formula & symmetry & case & functional & remark & result & measured \\
\hline
Zn$_{2}$NaCsP$_{2}$ & P$\bar{3}$m1, No. 164 & - & WC & - & computed E$_{g}$^dir 0.776 eV & - \\
LiSO$_{3}$F & C2/m, No. 12 & +0.75% biaxial strain parallel to (001) & HSE06+D3(BJ) & - & volume 13 Å³/atom & unstrained LiSO3F (C2/m): volume 13.50 Å³/atom (diffraction) \\
ZnRb$_{2}$GeSe$_{4}$ & I$\bar{4}$2m, No. 121 & - & PET-OMAD-S (machine-learned potential) & - & lowest ω$_{opt}$(Γ) (< 0 if imaginary) 53.57 cm⁻¹ & - \\
NbNi3 & Pmmn & - & PET-OMAD-S (machine-learned potential) & - & lowest ω$_{opt}$(Γ) (< 0 if imaginary) 142.4 cm⁻¹ & - \\
Cu$_{2}$BeSiS$_{4}$ & I$\bar{4}$2m, No. 121 & - & PBEsol & - & lowest ω$_{opt}$(Γ) (< 0 if imaginary) 107.5 cm⁻¹; average electronic part of the relative permittivity 7.510; direction-averaged n(0) 2.740 & - \\
CoFe$_{2}$Ge & P4/mmm, No. 123 & - & HSE06 & doubtful & single-crystal elastic constant C44 94.68 GPa; Poisson's ratio ν$_{H}$ in the Hill approximation 0.264; polycrystalline longitudinal elastic wave velocity v$_{l}$ 5.645 km/s; speed of sound (shear waves, polycrystal) 3.195 km/s; Θ$_{D}$ (elastic) 451.8 K & - \\
1T-TaSe$_{2}$ & P$\bar{3}$m1, No. 164 & - & vdW-DF3-opt2 & - & volume 22 Å³/atom & TaSe2 (P63/mmc): volume 21.75 Å³/atom (diffraction) \\
Ta2SiC & P63/mmc & - & SevenNet-0 (machine-learned potential) & - & G$_{H}$ 77.69 GPa; Young's modulus (Voigt–Reuss–Hill average) 209.5 GPa; single-crystal elastic constant C11 302.1 GPa; single-crystal elastic constant C12 174.0 GPa; single-crystal elastic constant C13 202.3 GPa; single-crystal elastic constant C33 311.3 GPa & - \\